w-aluminium nitride / PW91 / volume per atom: 10.7 A^3/atom [experiment: volume 10.43 Å³/atom (diffraction)]